- Ta4GaTe4Se4 (F-43m): PBEsol V/N 24.5 Å³ per atom; vs lab value: volume 24.51 Å³/atom (295 K, diffraction)
- beta-trisilicon tetranitride: PBE V/N 10.6 Å³ per atom; vs lab value: volume 10.39 Å³/atom (200 K, diffraction)
- HfPtSi2 (Pmc21): PET-OMat-S (machine-learned potential) V/N 16.6 Å³ per atom
- hexagonal tungsten disulphide: r²SCAN+rVV10 V/N 18.1 Å³ per atom; vs lab value: volume 17.68 Å³/atom (diffraction)
- orthorhombic ordered PdGe0.5Si0.5 (#31): MACE-MPA-0 (machine-learned potential) V/N 15.5 Å³ per atom
- cubic thulium manganese boride (Tm2Mn21B6) (#225): PBE V/N 10.8 Å³ per atom
- Ga3AlSb4 (P1), Cm order with 42% unlike pairs: PBE+D3(BJ) V/N 29.4 Å³ per atom
- Ni3NCl3 (Pm-3m): PBEsol V/N 13.0 Å³ per atom
- tetragonal Mn-Pt-Bi compound MnPtBi (#131): MACE-MPA-0 (machine-learned potential) V/N 22.1 Å³ per atom
- orthorhombic ordered Mg0.5Zn0.5F2 (#65), -0.8% uniaxial strain along [010]: PET-MAD-S 1.6 (machine-learned potential) V/N 11.1 Å³ per atom
- hexagonal Pd-Co compound PdCo5 (#187), -1.2% biaxial strain in the (11-20) plane: PBE V/N 11.6 Å³ per atom
- orthorhombic ordered Zr0.5Ti0.5Si (#31), +1.5% uniaxial strain along [100]: PBE V/N 16.5 Å³ per atom
- Li2NbBiO6 (R-3), +1.5% uniaxial strain along [0001]: PBEsol V/N 11.3 Å³ per atom
- orthorhombic HfWSiPd (#47): PBE V/N 16.1 Å³ per atom
- full-Heusler TiCo2Sn: r2SCAN V/N 13.9 Å³ per atom; vs lab value: volume 13.91 Å³/atom (diffraction)
- rhombohedral strontium lead fluoride (SrPbF4) (#166): LDA V/N 15.7 Å³ per atom